Calculated properties

DFT-r2SCAN gives trigonal As2Ba2Sr [P-3m1] a bulk modulus K of 33 GPa.
DFT-r2SCAN predicts that trigonal AlCo3Mn5Nb3 [P3m1] has an electronic density of states near the Fermi level (within about 0.4 eV) of 1.137 states/eV per atom, a Hill-averaged shear modulus GH of 92.43 GPa, a VRH-averaged elastic modulus E of 247.1 GPa, a C11 of 391.0 GPa, a C12 of 185.5 GPa and a C13 of 182.6 GPa.
MACE-MPA-0 (machine-learned potential) gives orthorhombic Ga6Mn5 [Immm] a frequency of the lowest Γ-point optical mode (negative values denote imaginary frequencies) of 73.15 cm-1.
DFT (LDA) gives rhombohedral ordered Ga0.75Al0.25P0.25Sb0.75 [R3m] (remark: doubtful: it includes the strain energy of another functional's geometry) a ΔEf of -0.15 eV per atom.
DFT-PBEsol gives W18O49 [P2/m] (+0.75% biaxial strain in the (001) plane) a volume of 13.3 Å³/atom. Measurements on unstrained W18O49 (P2/m) find a volume of 13.16 Å³/atom (diffraction).
WC gives RuFeP4 [P2/m] (-1% biaxial strain in the (001) plane) a theoretical band gap of 0.22 eV.
DFT-HSE06 predicts that tetragonal B2In2PSb3 [P-4m2] (remark: doubtful) has a theoretical band gap of 0.28 eV.
DFT-HSE06 gives tetragonal Ag6AlCd [P4/mmm] a volume of 17.7 Å³/atom.
DFT-PBEsol gives tetragonal AgScSe2 [P-421m] a ρ_calc of 6.155 g/cm^3, an average distance from each atom to its closest neighbor of 2.633 Å, an a-axis lattice constant of 6.403 Å, a cell length c of 4.090 Å and a ⟨dNN⟩ (Sc site, 6-fold coordination) of 2.742 Å. Measurements on AgScSe2 (orthorhombic, AgErSe2 type, P212121) find a density of 5.33 g/cm³ (X-ray density).
PET-OMat-S (machine-learned potential) predicts that hexagonal Mo2NW [P63/mmc] has a volume of 13.3 Å³/atom.
DFT-r2SCAN gives orthorhombic Al2CoFe5 [Pbam] a ΔEf of -0.21 eV per atom.
DFT-r2SCAN predicts that Mg2FeH6 [Fm-3m] (+4.5% shear strain between [110] and [001]) (remark: without LO-TO splitting) has a highest phonon wavenumber at q = 0 (without LO–TO splitting) of 1983 cm-1. Experiment gives unstrained Mg2FeH6 (Fm-3m) a highest zone-centre phonon of 1873 cm⁻¹ (Raman and inelastic neutron scattering).
PET-MAD-S 1.6 (machine-learned potential) gives tetragonal O6SeY2 [I-42m] ((110) biaxial strain, ε = -3%) a volume of 13.0 Å³/atom.
DFT-PBEsol predicts that orthorhombic CdKS4SnTl [I222] has a transverse elastic wave velocity in the polycrystal of 1.701 km/s and a ΘD (elastic) of 193.8 K.
DFT-HSE06 gives BaSrGeAs2 [P21] (-0.75% biaxial strain in the (001) plane) a theoretical minimum direct energy gap of 1.274 eV.
optPBE-vdW gives monoclinic C2N4O4Se3 [C2/c] a theoretical band gap of 1.11 eV.